Calculated properties

Q: What does DFT (PBE) give for cubic Cu2Te?
A: The volume per atom is 19.6 A^3/atom.

Task: estimate the PET-OMat-S (machine-learned potential) result for ScGaN2 [P-4m2, no. 115].
Answer: volume per atom 13.2 A^3/atom

Task: estimate the DFT (PBE) result for Fe2CoNi [Cm, no. 8] (at a pressure of 10 GPa).
Answer: volume per atom 10.8 A^3/atom

Task: estimate the DFT-LDA result for GeScSbS4 [R3m].
Answer: volume per atom 20.5 A^3/atom

Task: estimate the MACE-MPA-0 (machine-learned potential) result for CdHgBeTe3 [P3m1, no. 156] (+1.5% uniaxial deformation along [1-100]).
Answer: volume per atom 32.2 A^3/atom

Task: estimate the DFT-LDA result for zinc-blende GaN [F-43m].
Answer: volume per atom 11.5 A^3/atom
Experimentally, GaN (P63mc) has a volume of 11.52 Å³/atom (diffraction).

Q: What does DFT (PBEsol) give for HfMoPt8 [P-1, no. 2]?
A: The volume per atom is 15.3 A^3/atom.

Q: What does DFT (PBEsol) give for Ba2SiN2Cl2 [C2/m, no. 12] (at a pressure of 2 GPa)?
A: The volume per atom is 23.9 A^3/atom.

Task: estimate the PET-OMAD-S (machine-learned potential) result for WAg [Cmmm, no. 65] (at a pressure of 2.5 GPa).
Answer: volume per atom 15.8 A^3/atom

Q: What does DFT (PBEsol) give for Cu2Mn2AsSb [P4mm, no. 99] (+2.4% uniaxial deformation along [001]) (remark: not the ground state)?
A: The volume per atom is 15.2 A^3/atom.

Task: estimate the BLYP result for cubic perovskite PbSnO3 [Pm-3m, no. 221].
Answer: volume per atom 15.0 A^3/atom
When PbSnO3 (Fd-3m) is measured, the volume is 15.39 Å³/atom (diffraction).

Task: estimate the r2SCAN meta-GGA result for Ca2ZrTiO6 [I4/m].
Answer: volume per atom 12.2 A^3/atom

Q: What does DFT (PBEsol) give for HfZrNb2O8 [Pmm2] (+1% biaxial strain in the (001) plane)?
A: The volume per atom is 10.8 A^3/atom.

Q: What does DFT (PBEsol) give for Rb3Bi2 [C2/c]?
A: The volume per atom is 44.9 A^3/atom.

Task: estimate the DFT (PBE) result for HfNb3Si4 [Pm, no. 6].
Answer: volume per atom 15.9 A^3/atom

Task: estimate the PET-MAD-S 1.6 (machine-learned potential) result for Zn2SnGeN4 [Pc] (+1.5% uniaxial strain along [001]).
Answer: volume per atom 12.5 A^3/atom